Calculated properties

* (110)-oriented GaTaO$_4$ surface in I4$_1$/amd, 6.8 Å thick: HSE06@PBE computed band gap 4.80 eV; vs lab value: bulk GaTaO4 (P2/c): band gap = 4.61 eV (powder, diffuse reflectance)
* Sn$_2$GeSi in P3m1, neutral Sn-on-Ge antisite (Sn$_\text{Ge}$) (next to 1 Ge and 3 Sn), 32 atoms/cell: DFT-r2SCAN density of states within about 0.4 eV of the Fermi level 0.113 states/eV per atom
* (110)-oriented bcc Mo surface, 6.7 Å thick: r2SCAN+SOC work function 4.70 eV; vs lab value: work function = 4.95 eV ((110) face)
* Cu$_3$TeS$_3$Cl in R3m, neutral vacant Te site (Va$_\text{Te}$), 32-atom cell, chemical potentials of the pure elements: DFT-PBE defect formation energy 1.55 eV
* InGa$_5$N$_6$ in P1, neutral vacant Ga site (Va$_\text{Ga}$) (site 4 of 5), 24 atoms/cell: DFT-PBEsol (remark: doubtful: it relaxed to a cell whose proportions differ from the given one's by over 8%) net spin moment of the cell 2.82 μB, largest spin moment on one atom 0.458 μB
* CoFe, (100) surface slab, thickness of about 8 Å, with substitution of the outermost Fe by Ru: DFT (LDA) net moment 2.04 μB/atom
* (110)-oriented CoAgCu surface in I4mm, 5.5 Å thick: DFT (LDA) surface energy 1.81 J/m2
* (11-20)-oriented Al$_2$AsBi surface in P3m1, 6.4 Å thick: DFT-PBEsol ionization energy 4.74 eV